First-principles data

| crystal | symmetry | case | method | remark | result | measured |
|---|---|---|---|---|---|---|
| TaTi3Si4 | Pmmm | - | DFT (PBE) | doubtful: it includes the strain energy of another functional's geometry | formation energy from the elements -0.45 eV/atom | - |
| pyrite-type MgTe₂ | - | -1.5% biaxial strain in the (111) plane | DFT (PBEsol) | doubtful | ⟨ε_∞⟩ 11.28; directionally averaged long-wavelength refractive index 3.359 | - |
| Hf₂TiMoC₄ | C2/m | -0.5% uniaxial strain along [010] | DFT (PBEsol) | - | DOS within ~0.2 eV of E_F 0.343 states/eV per atom; E(ε) − E(0) 0.464 meV per atom; applied uniaxial stress (σ > 0 for tension) -2.392 GPa | - |
| ScBiAl₂O₆ | R3 | on the lattice of ScBiFe2O6 | DFT (PBE) | - | nearest-neighbor distance averaged over all atoms 1.981 angstrom; mean distance d_avg of the 3 nearest atoms from the Al site 1.914 angstrom | - |
| In₂GaYN₄ | I4̄ | - | DFT (PBE) | - | theoretical lowest direct band-gap energy E_dir 1.410 eV | - |
| ordered Sn₀.₅Si₀.₅O₂ | P2 | -4.5% uniaxial strain along [010] | rigid-ion Morse (force field) | - | E(ε) − E(0) 2.323 meV per atom; applied uniaxial stress (σ > 0 for tension) -0.965 GPa | - |
| K₃Cl₂I | P6̄m2 | - | DFT (PBE) | - | electron effective mass 0.42 m₀ | - |
| Nb₂WMo₂ | C2/m | +1.2% uniaxial strain along [010] | DFT (PBEsol) | - | volume 16.2 Å³/atom | - |
| GeTiO₄ | P312 | -1% biaxial strain in the (0001) plane | DFT (PBEsol) | - | volume 21.0 Å³/atom | - |
| HfWC | P3m1 | - | DFT (PBEsol) | - | theoretical density 15.04 g/cm³; nearest-neighbor distance averaged over all atoms 2.172 angstrom; lattice constant a 3.093 angstrom; c 4.988 angstrom; mean distance d_avg of the 3 nearest atoms from the W site 2.141 angstrom | - |
| ordered W₀.₅Mo₀.₅Al₅ | P312 | at 8 GPa | DFT (PBE) | - | DOS within ~0.4 eV of E_F 0.181 states/eV per atom | - |
| TiMo | Cmmm | - | DFT (PBE) | - | incompressibility 176 GPa | - |
| double perovskite Cs₂AgInBr₆ | - | - | DFT (PBEsol) | - | volume 32.5 Å³/atom | - |
| Ba₃RhMn₂O₉ | R3m | - | DFT (PBEsol) | - | volume 12.9 Å³/atom | - |
| Li₂Ni₃NbO₈ | P6₃mc | - | DFT (r2SCAN) | - | magnetic moment per atom 0.21 Bohr magnetons per atom | - |
| Ruddlesden-Popper Sr₂SnO₄ | I4/mmm | +2% biaxial strain in the (001) plane, other dimensions held | DFT (r2SCAN) | - | hole effective mass (harmonic mean over directions) 1.422 m₀; E(ε) − E(0) 9.277 meV per atom; ⟨σ_∥⟩ (tension positive) 5.061 GPa | - |
| spinel CoRh₂O₄ | - | - | PET-OMat-S (machine-learned potential) | - | volume 11.3 Å³/atom | - |
| NbMoN2 | P-6m2 | - | DFT (PBE) | - | DOS within ~0.2 eV of E_F 0.480 states/eV per atom; mean Fermi velocity ⟨v_F⟩ 3.754 10⁵ m/s | - |
| ordered CdS₀.₂₅Se₀.₂₅Te₀.₅ | Pm | - | B3PW91 | - | theoretical E_g 1.12 eV | - |
| LaCo₂As₂ | I4/mmm | - | DFT (PBE) | - | density of states at the Fermi energy 0.493 states/eV per atom; spin polarization ratio near the Fermi energy 7.24 %; maximum atom-resolved spin moment 0.798 Bohr magnetons | - |
| Cd2ZnS2Se | Imm2 | -2.4% biaxial strain in the (010) plane, other dimensions held | DFT (PBE) | without LO-TO splitting | highest phonon wavenumber at q = 0 (without LO–TO splitting) 298 cm-1 | - |
| Si3Ge5 | Pm | +1% biaxial strain in the (010) plane | DFT (PBEsol) | - | lattice constant a 6.887 angstrom; cell parameter along the b axis 3.930 angstrom; c 13.07 angstrom; theoretical density 4.201 g/cm³; nearest-neighbor distance averaged over all atoms 2.414 angstrom; min. Si–1NN distance 2.372 angstrom | - |
| ordered PbZr₀.₅Ti₀.₅O₃ | Amm2 | - | DFT (PBE) | doubtful: it includes the strain energy of another functional's geometry | formation energy from the elements -2.37 eV/atom | - |
| TiO2 | P42/nmc | - | revPBE | - | volume 10.6 Å³/atom | TiO2 (P42/mnm): volume 10.41 Å³/atom (diffraction) |
| FeCo₃PtNi₃ | Pmm2 | +2.4% uniaxial strain along [010], other dimensions held | DFT (PBEsol) | - | nearest-neighbor distance averaged over all atoms 2.479 angstrom; min. Co–1NN distance 2.455 angstrom; distance from cobalt to the furthest atom in its first coordination sphere 2.621 angstrom | - |
| WN | P6₃/mmc | - | DFT (PBEsol) | without LO-TO splitting | highest phonon wavenumber at q = 0 (without LO–TO splitting) 628 cm-1 | - |
| LiBaTiNbO₆ | F4̄3m | - | DFT (r2SCAN) | - | formation energy from the elements -3.05 eV/atom | - |
| MnTe | P6₃/mmc | +2.4% biaxial strain in the (0001) plane, other dimensions held | WC | - | magnetic moment per atom 1.20 Bohr magnetons per atom | - |
| Eu3FeO | Pm-3m | - | DFT (PBE) | - | magnetic moment per atom 4.71 Bohr magnetons per atom | - |
| TiMoCN | Cm | -3.6% biaxial strain in the (001) plane, other dimensions held | DFT (PBEsol) | - | nearest-neighbor distance averaged over all atoms 1.981 angstrom; min. C–1NN distance 1.951 angstrom; distance from carbon to the furthest atom in its first coordination sphere 2.089 angstrom | - |
| YTaBr2Cl6 | P1 | +0.5% uniaxial strain along [001] | HSE06@PBE | - | theoretical E_g 3.00 eV | - |
| NiCuAl₅ | R3m | - | EAM (force field) | - | incompressibility 81 GPa | - |